Computed values

Crystal, Symmetry, System, Theory, Remark, Result, experiment
CdHg3S3Te, "P3m1, #156", -, PBEsol, -, C44 11.18 GPa; Poisson's ratio (Voigt–Reuss–Hill average) 0.381; longitudinal acoustic velocity (polycrystalline average) 3.182 km/s; transverse sound velocity vt of the polycrystalline aggregate 1.397 km/s; Debye temperature from elastic wave velocities 155.6 K, -
Al7As6Sb, "I-4m2, #119", -, PET-OMAD-S (machine-learned potential), -, C44 45.64 GPa, -
Pb2SnS3, "P-3m1, #164", -, PBEsol, doubtful, C44 52.32 GPa; Poisson's ratio (Voigt–Reuss–Hill average) 0.266; longitudinal acoustic velocity (polycrystalline average) 3.887 km/s; transverse sound velocity vt of the polycrystalline aggregate 2.194 km/s; Debye temperature from elastic wave velocities 248.6 K, -
Pt, Fm-3m, -, PBEsol, -, C44 78.54 GPa; Poisson's ratio (Voigt–Reuss–Hill average) 0.394; longitudinal acoustic velocity (polycrystalline average) 4.200 km/s; transverse sound velocity vt of the polycrystalline aggregate 1.756 km/s; Debye temperature from elastic wave velocities 239.9 K, "C44 76.5 GPa (fcc), Poisson's ratio 0.39 (298 K, annealed), longitudinal speed of sound 4.15 km/s, transverse speed of sound 1.7 km/s, Debye temperature 233 K (calorimetric, low temperature)"
InS, "Fm-3m, #225", -, LDA, -, C44 17.25 GPa, -
Sn2Ge5Si5, "P3m1, #156", -, GFN1-xTB (tight binding), -, C44 23.50 GPa; Poisson's ratio (Voigt–Reuss–Hill average) 0.327; estimated Vickers hardness (empirical correlation) 3.981 GPa; longitudinal acoustic velocity (polycrystalline average) 4.965 km/s; transverse sound velocity vt of the polycrystalline aggregate 2.519 km/s; Debye temperature from elastic wave velocities 288.7 K, -
NbW, "Pm-3m, #221", -, PBEsol, -, C44 73.31 GPa; Poisson's ratio (Voigt–Reuss–Hill average) 0.343; longitudinal acoustic velocity (polycrystalline average) 5.121 km/s; transverse sound velocity vt of the polycrystalline aggregate 2.503 km/s; Debye temperature from elastic wave velocities 329.1 K, -
Mg2PBr, "R3m, #160", cell parameters taken from Mg2AsBr, SevenNet-0+D3(BJ) (machine-learned potential), -, C44 7.08 GPa; Poisson's ratio (Voigt–Reuss–Hill average) 0.288; longitudinal acoustic velocity (polycrystalline average) 3.874 km/s; transverse sound velocity vt of the polycrystalline aggregate 2.114 km/s; Debye temperature from elastic wave velocities 231.2 K, -
ordered Zr0.2Ti0.8N, "I4/m, #87", -, GFN1-xTB (tight binding), -, C44 105.3 GPa; Poisson's ratio (Voigt–Reuss–Hill average) 0.291; longitudinal acoustic velocity (polycrystalline average) 7.777 km/s; transverse sound velocity vt of the polycrystalline aggregate 4.222 km/s; Debye temperature from elastic wave velocities 665.8 K, -
Fe2Co5Ni, "P4/mmm, #123", -, PET-OMat-S (machine-learned potential), -, C44 88.24 GPa; Poisson's ratio (Voigt–Reuss–Hill average) 0.339; longitudinal acoustic velocity (polycrystalline average) 5.290 km/s; transverse sound velocity vt of the polycrystalline aggregate 2.609 km/s; Debye temperature from elastic wave velocities 391.2 K, -
ZnSnO3, "R-3, #148", cell parameters taken from ZnGeO3, PET-OMat-S (machine-learned potential), -, C44 52.47 GPa, -
S, "P3121, #152", -, PET-MAD-S 1.6+D3(BJ) (machine-learned potential), -, C44 7.77 GPa; Poisson's ratio (Voigt–Reuss–Hill average) 0.286, "S (amorphous, glassy): Poisson's ratio 0.379 (273 K)"
Li2TaSbO6, "R3, #146", -, SevenNet-0 (machine-learned potential), -, C44 106.0 GPa; Poisson's ratio (Voigt–Reuss–Hill average) 0.220; longitudinal acoustic velocity (polycrystalline average) 6.255 km/s; transverse sound velocity vt of the polycrystalline aggregate 3.746 km/s; Debye temperature from elastic wave velocities 558.6 K, -
Ru8GeSi7, R3, -, MACE-MPA-0 (machine-learned potential), -, C44 99.85 GPa; Poisson's ratio (Voigt–Reuss–Hill average) 0.245; longitudinal acoustic velocity (polycrystalline average) 6.276 km/s; transverse sound velocity vt of the polycrystalline aggregate 3.649 km/s; Debye temperature from elastic wave velocities 508.1 K, -
Lu2Si3N4O3, "P-421m, #113", -, MACE-MPA-0 (machine-learned potential), -, C44 57.96 GPa; Poisson's ratio (Voigt–Reuss–Hill average) 0.267; longitudinal acoustic velocity (polycrystalline average) 6.450 km/s; transverse sound velocity vt of the polycrystalline aggregate 3.637 km/s; Debye temperature from elastic wave velocities 532.3 K, -
Cs4BiVCl12, "R-3m, #166", -, MACE-MPA-0 (machine-learned potential), -, C44 4.01 GPa, -
Cu, -, -, PBE, -, C44 79.69 GPa; Poisson's ratio (Voigt–Reuss–Hill average) 0.338; longitudinal acoustic velocity (polycrystalline average) 4.884 km/s; transverse sound velocity vt of the polycrystalline aggregate 2.414 km/s; Debye temperature from elastic wave velocities 353.0 K, "C44 75.4 GPa (single crystal, 298 K, adiabatic), Poisson's ratio 0.34 (isotropic), longitudinal speed of sound 5.01 km/s (298 K), transverse speed of sound 2320 m/s (A1 (fcc)), Debye temperature 347 K (compiled low-temperature limit)"
Mn3Co4, "R-3m, #166", -, PET-OMat-S (machine-learned potential), -, C44 126.3 GPa, -
CuNi7, "Fm-3m, #225", -, PBEsol, -, C44 142.9 GPa; maximum atom-resolved spin moment 0.626 μ_B; Poisson's ratio (Voigt–Reuss–Hill average) 0.307; longitudinal acoustic velocity (polycrystalline average) 6.117 km/s; transverse sound velocity vt of the polycrystalline aggregate 3.229 km/s; Debye temperature from elastic wave velocities 491.1 K, -
HfSiC2, "P63mc, #186", -, PET-OMat-S (machine-learned potential), -, C44 22.03 GPa, -
WGeSi, "P4mm, #99", -, MACE-MPA-0 (machine-learned potential), -, C44 148.5 GPa; Poisson's ratio (Voigt–Reuss–Hill average) 0.218; longitudinal acoustic velocity (polycrystalline average) 6.275 km/s; transverse sound velocity vt of the polycrystalline aggregate 3.770 km/s; Debye temperature from elastic wave velocities 510.6 K, -
Li2CdSiSe4, "I-4, #82", -, MACE-MPA-0 (machine-learned potential), -, C44 19.49 GPa, -
InBP2, "P3m1, #156", -, MACE-MPA-0 (machine-learned potential), -, C44 21.78 GPa; Poisson's ratio (Voigt–Reuss–Hill average) 0.350; estimated Vickers hardness (empirical correlation) 3.540 GPa; longitudinal acoustic velocity (polycrystalline average) 4.886 km/s; transverse sound velocity vt of the polycrystalline aggregate 2.346 km/s; Debye temperature from elastic wave velocities 298.1 K, -
Ti, Fm-3m, -, r2SCAN+rVV10, -, C44 67.77 GPa, -
YScMn2O6, "P-3m1, #164", -, PET-OMat-S (machine-learned potential), -, C44 92.39 GPa, -
SrPbSi2O6, P4/mmm, -, MACE-MPA-0 (machine-learned potential), -, C44 198.9 GPa, -
cinnabar HgTe, "P3121, #152", -, SevenNet-0 (machine-learned potential), -, C44 9.12 GPa; Poisson's ratio (Voigt–Reuss–Hill average) 0.351; longitudinal acoustic velocity (polycrystalline average) 2.008 km/s; transverse sound velocity vt of the polycrystalline aggregate 0.962 km/s; Debye temperature from elastic wave velocities 100.2 K, "HgTe (F-43m): Poisson's ratio 0.344 (isotropic average of measured elastic constants), longitudinal speed of sound 2.76 km/s (298 K); HgTe (zinc blende, F-43m): Debye temperature 142 K (from elastic constants)"
InBSb2, "R3m, #160", -, PET-MAD-S 1.6 (machine-learned potential), -, C44 29.61 GPa; Poisson's ratio (Voigt–Reuss–Hill average) 0.271; estimated Vickers hardness (empirical correlation) 4.311 GPa; longitudinal acoustic velocity (polycrystalline average) 3.898 km/s; transverse sound velocity vt of the polycrystalline aggregate 2.183 km/s; Debye temperature from elastic wave velocities 245.5 K, -
ordered Cs0.5K0.5Br, "P-3m1, #164", -, PET-OMat-S (machine-learned potential), -, C44 7.12 GPa, -
Rb2InGaSe4, "I-42m, #121", -, MACE-MPA-0 (machine-learned potential), -, C44 6.61 GPa; Poisson's ratio (Voigt–Reuss–Hill average) 0.263; longitudinal acoustic velocity (polycrystalline average) 2.699 km/s; transverse sound velocity vt of the polycrystalline aggregate 1.530 km/s; Debye temperature from elastic wave velocities 160.1 K, -
Ga2PSb, P-4m2, on the lattice of In2PSb, PBE, doubtful, C44 25.10 GPa; Poisson's ratio (Voigt–Reuss–Hill average) 0.008; longitudinal acoustic velocity (polycrystalline average) 3.514 km/s; transverse sound velocity vt of the polycrystalline aggregate 2.476 km/s; Debye temperature from elastic wave velocities 253.9 K, -
SnGe2S3, "P3m1, #156", -, SevenNet-l3i5 (machine-learned potential), doubtful: it relaxed to a cell whose proportions differ from the given one's by over 8%, C44 17.31 GPa; Poisson's ratio (Voigt–Reuss–Hill average) 0.314; longitudinal acoustic velocity (polycrystalline average) 3.028 km/s; transverse sound velocity vt of the polycrystalline aggregate 1.578 km/s; Debye temperature from elastic wave velocities 183.6 K, -